GGA-PBEsol predicts that NbAs2 in C2/m, no. 12 has a V/N of 17.7 Å^3/atom. In experiments on NbAs2 (C2/m), the volume is 18.01 Å³/atom (295 K, diffraction). PET-OMAD-S (machine-learned potential) predicts that Ag2CuInSe4 in I-42m, no. 121 has a minimum optical phonon frequency ω_min at the Γ point (imaginary modes negative) of 44.68 cm-1. LDA predicts that Sn substituting for Ga in hexagonal YGaO3 in P63cm (1 in 6) has a calculated largest Eg near the Fermi energy of 2.225 eV and a calculated occupied-unoccupied gap of 0.000 eV. HSE predicts that the (010) surface of eta-AuSn4 in Ccce, no. 68 (thickness t = 17.6 Å) (remark: doubtful: it includes the strain energy of another functional's geometry) has a surface energy of 0.45 J/m2. HSE predicts that the (100) surface of RbAuS2 in Cmcm, no. 63 (thickness t = 14.2 Å) has an avg. NN distance rNN of 2.584 Å, a z_max − z_min of the slab's atomic positions of 11.49 Å and a minimum distance between any two atoms of 2.339 Å. PBEsol+DMFT gives Ni2AgSn4 in R-3m, no. 166 a largest lasting magnetic moment of any d shell in the paramagnetic regime of 0.041 μB, a maximum instantaneous local moment of a d shell of 0.949 μB and a quasiparticle mass enhancement 1/Z of 1.106. GGA-PBEsol gives Pb substituting for Sn in Cd2Sn2P3Sb in C2 (1 in 8) a calculated occupied-unoccupied gap of 0.023 eV. HISS gives the Zn_Au defect in bcc Au (substituted fraction x = 1/54) (remark: doubtful) an average DOS within approximately ±0.4 eV of the Fermi level of 0.259 states/eV per atom. PBEsol+D3(BJ) gives the (11-20) surface of KZnP in P6_3/mmc, no. 194 (thickness t = 8.1 Å) a surface energy of 0.99 J/m2. HISS predicts that the (100) surface of SrHN in Cmcm, no. 63 (thickness t = 12.9 Å) has a calculated energy gap of 2.13 eV. HSE gives the Te_P defect in Y6SbP2S3 in C2/m, no. 12 (25% Te-doped) an average DOS within approximately ±0.4 eV of the Fermi level of 0.289 states/eV per atom. HSE gives SrCa2PSb in P4mm, no. 99 an elastic stiffness constant C44 of 12.11 GPa, a Poisson's ratio νH in the Hill approximation of 0.260, a polycrystalline longitudinal elastic wave velocity vl of 4.093 km s⁻¹, an aggregate shear-wave velocity VS of 2.329 km s⁻¹ and a θD from elastic constants of 235.6 K. rVV10 gives TaW3S5Se3 in P3m1, no. 156 an average DOS within approximately ±0.4 eV of the Fermi level of 0.203 states/eV per atom. GGA-PBEsol predicts that the (11-20) surface of MgSc2N in P6_3/mmc, no. 194 (thickness t = 8.0 Å) has an average DOS within approximately ±0.2 eV of the Fermi level of 0.993 states/eV per atom. HSE12 predicts that a (11-20) film of Rh2CoAl (t ≈ 8 Å, outermost Al atoms replaced with Ni) (remark: doubtful) has a work function φ of 4.47 eV. GGA-PBEsol gives Au4Cu in I4/mmm, no. 139 a V/N of 15.9 Å^3/atom. r²SCAN+D3(BJ) predicts that a sheet of MgPSe3 in R-3, no. 148 (1 layer thick) has a VBM depth below vacuum of 6.24 eV. r²SCAN gives the Si_In defect in ordered In0.5Al0.5Sb in Cm, no. 8 (substituted fraction x = 1/9) a lattice parameter a of 6.423 Å, a lattice parameter b of 5.602 Å, a c-axis lattice parameter of 6.434 Å, a ⟨dNN⟩ (dopant site, 10-fold coordination) of 3.187 Å and a volume change per atom of -1.110 %. WC gives the (100) surface of MoSi2-type Au2Al in I4/mmm, no. 139 (thickness t = 11.7 Å) (remark: doubtful: it includes the strain energy of another functional's geometry) a surface energy of 1.37 J/m2. LDA gives the (100) surface of ScRhCu2 in I4/mmm (3.7 Å film) a surface energy of 2.22 J/m2. r²SCAN+SOC predicts that Ag2InGa2Sn3 in C222, no. 21 has a ΔEf of 0.18 eV per atom. PET-OMat-S (machine-learned potential) gives Ca5Zn4Ga in P4/mmm, no. 123 an isotropic shear modulus μ (Hill approximation) of 22.55 GPa, a Hill-averaged Young's modulus of 54.80 GPa, an elastic stiffness constant C11 of 53.16 GPa, an elastic stiffness constant C12 of 22.61 GPa, an elastic stiffness constant C13 of 20.71 GPa and an elastic stiffness constant C33 of 54.40 GPa. HSE predicts that the (100) surface of MgHfBi in P4/nmm, no. 129 (thickness t = 6.5 Å) has a calculated energy gap of 0.00 eV. r²SCAN+SOC predicts that the (100) surface of VPt4 in I4/m, no. 87 (thickness t = 9.2 Å) has an average DOS within approximately ±0.2 eV of the Fermi level of 0.849 states/eV per atom. HSE gives Hf substituting for Sc in ScIn2N3 in P-3m1 (1 in 4) (remark: doubtful: it includes the strain energy of another functional's geometry) a substitution energy of 1.49 eV. MS1 gives the (100) surface of CdSn4Te5 in I4/m, no. 87 (thickness t = 14.8 Å) (remark: doubtful: it includes the strain energy of another functional's geometry) a surface energy of 0.25 J/m2. GGA-PBEsol gives the neutral Cd_Sn defect (site 2 of 2) in CdSn3Se4 in R-3m, no. 166 (vs. pure elements, 32 atoms/cell) an E_form of 0.08 eV. r²SCAN predicts that ZrGa2 in Cmmm, no. 65 has a lattice parameter a of 3.983 Å, a lattice parameter b of 12.91 Å, a c-axis lattice parameter of 4.129 Å, a ρ_calc of 7.214 g cm⁻³, an avg. NN distance rNN of 2.761 Å and a minimum distance between any two atoms of 2.711 Å. Measurements on it find a = 3.994, b = 12.894, c = 4.123 Å (diffraction, on the paper's own axes). GGA-PBEsol predicts that Sc3Pt2Ga in Immm, no. 71 has an average DOS within approximately ±0.4 eV of the Fermi level of 0.564 states/eV per atom. optB88-vdW predicts that Pt substituting for Pd in Sr2Pd2Ag in P4/mbm (1 in 12) has an average DOS within approximately ±0.4 eV of the Fermi level of 0.448 states/eV per atom. r²SCAN gives the neutral V_Zn defect (site 1 of 4) in ordered Zr0.25Ti0.75Zn2 in P3m1, no. 156 (periodic cell with 36 atoms) an average outward movement of the atoms coordinating the defect site of -0.101 Å and a largest displacement of a host atom of 0.104 Å. GGA-PBEsol predicts that the (311) surface of Mn3Pt in Pm-3m, no. 221 (thickness t = 5.4 Å) (remark: doubtful) has a calculated energy gap of 0.00 eV. Experiment gives bulk Mn3Pt (cubic L1_2, Pm-3m) a band gap of 0 eV (metallic, no gap).